DFT results

HfZrMnCo (P4mm, #99) was studied in r2SCAN meta-GGA, where its net magnetic moment equals 0.00 μB/atom.
Within r2SCAN meta-GGA, Rb4CaF5 (I4/m, #87) is found to have a net magnetic moment of 0.00 μB/atom.
V2Fe3Al (Cmmm, #65) was studied in r2SCAN meta-GGA, where its net magnetic moment equals 0.00 μB/atom.
Tl2MgVCl6 (P21/c, #14) was studied in r²SCAN+U, where its net magnetic moment equals 0.00 μB/atom.
CoPt2Zn (Cmmm) was studied in r2SCAN meta-GGA, where its net magnetic moment equals 0.00 μB/atom.
Within r2SCAN meta-GGA, Zr2Mn3Ir (R-3m, #166) is found to have a net magnetic moment of 0.41 μB/atom.
O3-NaFeO2 was studied in r²SCAN+U, where its net magnetic moment equals 0.00 μB/atom. Experimentally, it has a saturation moment per atom of 1.25 μB (in a saturating field, pulsed-field magnetization to 25 T).
Within r2SCAN meta-GGA, Mg2FePt5 (Pbam, #55) is found to have a net magnetic moment of 0.00 μB/atom.
Ag2CrF5 (Immm, #71) was studied in r²SCAN+U, where its net magnetic moment equals 0.00 μB/atom.
LiMn3Ti2O10 (P1, #1) was studied in r²SCAN+U, where its net magnetic moment equals 0.00 μB/atom.
Within r2SCAN meta-GGA, Mn5Fe5Ga2 (C2/m, #12) is found to have a net magnetic moment of 1.86 μB/atom.
Within r2SCAN meta-GGA, Zr3Ga (Pm-3n, #223) is found to have a net magnetic moment of 0.07 μB/atom.
Within r²SCAN+U, BiMnO4 (I41/a) is found to have a net magnetic moment of 0.00 μB/atom.
BaMn(PO4)ClF (P21/c, #14) was studied in r²SCAN+U, where its net magnetic moment equals 0.00 μB/atom.
Within r2SCAN meta-GGA, MnNi12Ge3 (P4/mmm, #123) is found to have a net magnetic moment of 0.45 μB/atom.
Within r²SCAN+U, MgTiV(PO4)3 (Cc, #9) is found to have a net magnetic moment of 0.11 μB/atom.
Ba4In5 (P63/mmc) was studied in r2SCAN meta-GGA, where its net magnetic moment equals 0.09 μB/atom.
Hf3Cr2Ga6 (Pmmn) was studied in r2SCAN meta-GGA, where its net magnetic moment equals 0.00 μB/atom.
NiFeCl6 (C2/m, #12) was studied in r²SCAN+U+rVV10, where its net magnetic moment equals 0.25 μB/atom.
Within r2SCAN meta-GGA, millerite (NiS) (R3m) is found to have a net magnetic moment of 0.00 μB/atom.
MnH2Br6 (C2/c) was studied in r²SCAN+U+rVV10, where its net magnetic moment equals 0.33 μB/atom.
CuMg2O3 (Immm) was studied in r²SCAN+U, where its net magnetic moment equals 0.00 μB/atom.
CoSeI (Pmmn) was studied in r²SCAN+rVV10, where its net magnetic moment equals 0.03 μB/atom.
Ba4BiSe2 (I41/amd, #141) was studied in r²SCAN+rVV10, where its net magnetic moment equals 0.13 μB/atom.
Within r2SCAN meta-GGA, Ba2La2Cu2Ti2O11 (P4/mmm) is found to have a net magnetic moment of 0.00 μB/atom.
Within r²SCAN+U, NbMo2O6 (P42nm, #102) is found to have a net magnetic moment of 0.00 μB/atom.
Within r2SCAN meta-GGA, calcium ferrite-type NaRh2O4 is found to have a net magnetic moment of 0.14 μB/atom.
kanonaite (MnAlSiO5) was studied in r²SCAN+U, where its net magnetic moment equals 0.00 μB/atom.
Within r²SCAN+rVV10, La2RuSi (R3m, #160) is found to have a net magnetic moment of 0.05 μB/atom.
VCr3Al (Cm, #8) was studied in r2SCAN meta-GGA, where its net magnetic moment equals 0.00 μB/atom.
Within r2SCAN meta-GGA, Y4ZnGa3 (Pmm2, #25) is found to have a net magnetic moment of 0.11 μB/atom.
Within r²SCAN+rVV10, RbRuCl6 (Cccm, #66) is found to have a net magnetic moment of 0.00 μB/atom.